{"formula": "In2AlAs3", "sg": "P3m1", "xc": "DFT (LDA)", "mean atomic volume [Å³/atom]": 25.5}
{"formula": "TaMo2N3", "sg": "P-3m1", "case": "external pressure of 6 GPa", "xc": "DFT (r2SCAN)", "density of electronic states g(E) within roughly 0.2 eV on either side of the Fermi level [states/eV per atom]": 0.539}
{"formula": "BaCaHf2O6", "sg": "Pmm2", "case": "on the lattice of BaCaTi2O6", "xc": "PW91", "computed band gap [eV]": 4.28}
{"formula": "PdPtTe2", "sg": "P-3m1", "xc": "SevenNet-0 (machine-learned potential)", "mean atomic volume [Å³/atom]": 22.4}
{"formula": "LuGa2AlS6", "sg": "R3", "case": "biaxially strained by +1.5% in the (0001) plane", "xc": "HSE06@PBE", "computed band gap [eV]": 2.02}
{"formula": "LaRu2P2", "sg": "I4/mmm", "case": "biaxially strained by +2.4% in the (110) plane", "xc": "BLYP", "density of electronic states g(E) within roughly 0.2 eV on either side of the Fermi level [states/eV per atom]": 0.665, "strain energy [meV per atom]": 14.72, "avg. in-plane stress (+ = tension) [GPa]": 4.896}
{"formula": "TaMoSe4", "sg": "P2/m", "case": "external pressure of 1 GPa", "xc": "LDA (VWN)", "computed band gap [eV]": 0.00}
{"formula": "antiferrodistortive SrTiO3", "case": "biaxially strained by -3.6% in the (001) plane", "xc": "DFT-PBE", "remark": "without LO-TO splitting", "highest Γ-point phonon frequency [cm^-1]": 833, "experiment": "unstrained SrTiO3 (cubic perovskite, Pm-3m): highest zone-centre phonon 544 cm⁻¹ (single crystal, 300 K, infrared ellipsometry)"}
{"formula": "Ni3Cu3Sn2", "sg": "R-3m", "xc": "DFT-PBE", "lattice parameter along the a axis [Å]": 4.249, "lattice parameter c [Å]": 21.09, "density [g/cm3]": 9.128, "mean nearest-neighbor separation [Å]": 2.590}
{"formula": "SiC", "sg": "I-4m2", "case": "biaxially strained by +2% in the (001) plane", "xc": "DFT (r2SCAN)", "mean atomic volume [Å³/atom]": 10.9, "experiment": "unstrained SiC (R3m): volume 10.35 Å³/atom (diffraction)"}
{"formula": "Pt3PdSi2", "sg": "Amm2", "case": "+2% biaxial strain in (010), no Poisson relaxation", "xc": "MACE-MPA-0 (machine-learned potential)", "strain energy [meV per atom]": 13.36, "avg. in-plane stress (+ = tension) [GPa]": 6.810}
{"formula": "Ga3AlO6", "sg": "Cm", "case": "+1.6% axial strain in the [010] direction", "xc": "DFT-PBE", "remark": "doubtful", "hole effective mass (harmonic mean over directions) [mₑ]": 3.760}
{"formula": "Pb3Se2Te", "sg": "P-3m1", "case": "-1.5% biaxial strain in the (0001) plane", "xc": "DFT-PBEsol", "out-of-plane strain normal to (0001) [%]": 1.637}
{"formula": "Nb5C2N3", "sg": "R-3m", "xc": "DFT-PBEsol", "density of electronic states g(E) within roughly 0.2 eV on either side of the Fermi level [states/eV per atom]": 0.444}
{"formula": "In2GaAlSb4", "sg": "P-4m2", "xc": "DFT-PBE", "density [g/cm3]": 5.081, "mean nearest-neighbor separation [Å]": 2.753, "lattice parameter along the a axis [Å]": 4.545, "lattice parameter c [Å]": 12.87, "Sb-site bond length averaged over the 4 nearest neighbours [Å]": 2.786}
{"formula": "L12 Ag3Au", "xc": "WC", "density of electronic states g(E) within roughly 0.2 eV on either side of the Fermi level [states/eV per atom]": 0.307, "average band velocity magnitude at EF [10⁵ m/s]": 10.73}
{"formula": "HgZnSeTe", "sg": "Pmm2", "xc": "SevenNet-l3i5 (machine-learned potential)", "remark": "without LO-TO splitting", "highest Γ-point phonon frequency [cm^-1]": 175}
{"formula": "YScGaN3", "sg": "P3m1", "case": "-3% biaxial strain in (0001), no Poisson relaxation", "xc": "DFT-PBE", "strain energy [meV per atom]": 33.24, "avg. in-plane stress (+ = tension) [GPa]": -15.60}
{"formula": "NaCuS", "sg": "P4/nmm", "case": "+3% biaxial strain in the (001) plane", "xc": "PET-MAD-S 1.6 (machine-learned potential)", "lowest ω_opt(Γ) (< 0 if imaginary) [cm^-1]": 73.61}
{"formula": "rutile MoO2", "sg": "P42/mnm", "case": "at 5 GPa, started as P-421m", "xc": "DFT (r2SCAN)", "remark": "doubtful: it includes the strain energy of another functional's geometry", "enthalpy relative to the rutile phase [meV per atom]": -0.020}
{"formula": "SnZn2Se2Te", "sg": "P3m1", "xc": "PET-OMat-S (machine-learned potential)", "remark": "doubtful: it includes the strain energy of another functional's geometry", "formation energy from the elements [eV atom⁻¹]": -0.37}
{"formula": "TaNbC2", "sg": "P-6m2", "xc": "WC", "remark": "doubtful: it includes the strain energy of another functional's geometry", "formation energy from the elements [eV atom⁻¹]": -0.49}
{"formula": "InSbTe3", "case": "two-dimensional crystal, in-plane εxx = εyy = +0.8%", "xc": "PBE+D3(BJ)", "computed band gap [eV]": 0.32}
{"formula": "CdZn5O6", "sg": "Cm", "case": "cell parameters taken from MgZn5O6", "xc": "BLYP", "computed band gap [eV]": 0.73}
{"formula": "Co2AgAl", "sg": "P-6m2", "xc": "DFT-PBE", "Drude plasma energy ħω_p along the c axis [eV]": 4.801, "direction-averaged resistivity scaling figure of merit (ρ0λ) [10⁻¹⁶ Ω m²]": 11.60, "basal-plane resistivity scaling figure of merit (ρ0λ) [10⁻¹⁶ Ω m²]": 11.73, "product of resistivity and electron mean free path along the c direction [10⁻¹⁶ Ω m²]": 11.36}
{"formula": "NbAs2", "sg": "Pa-3", "xc": "DFT-PBEsol", "density [g/cm3]": 6.472, "mean nearest-neighbor separation [Å]": 2.572, "lattice parameter along the a axis [Å]": 6.292, "shortest interatomic distance involving Nb [Å]": 2.626, "experiment": "NbAs2 (monoclinic, C2/m): density 7.41 g/cm³"}
{"formula": "wurtzite BP", "xc": "MACE-MPA-0 (machine-learned potential)", "formation energy from the elements [eV atom⁻¹]": -0.40, "experiment": "BP (F-43m): formation enthalpy -115.5 kJ/mol (298 K, fluorine combustion calorimetry)"}
{"formula": "W3C", "sg": "Pnma", "case": "biaxially strained by -0.8% in the (010) plane", "xc": "MACE-MPA-0 (machine-learned potential)", "mean atomic volume [Å³/atom]": 13.1}
{"formula": "Ba2Sc4ZrNbO12", "sg": "Pm", "xc": "MACE-MPA-0 (machine-learned potential)", "bulk modulus K [GPa]": 145}
{"formula": "CrPC", "sg": "R-3m", "xc": "r²SCAN+rVV10", "density of electronic states g(E) within roughly 0.2 eV on either side of the Fermi level [states/eV per atom]": 0.475}
{"formula": "Sb2Sr2MgFe2O8", "sg": "I4/mmm", "xc": "optB88-vdW", "remark": "doubtful: the average over energy may be far from the value at the Fermi level itself, and can even change the other way", "density of electronic states g(E) within roughly 0.4 eV on either side of the Fermi level [states/eV per atom]": 0.294, "degree of spin polarisation around EF [%]": -49.01}
{"formula": "KSr3V4O12", "sg": "P2", "xc": "PBE+U", "formation energy from the elements [eV atom⁻¹]": -2.77}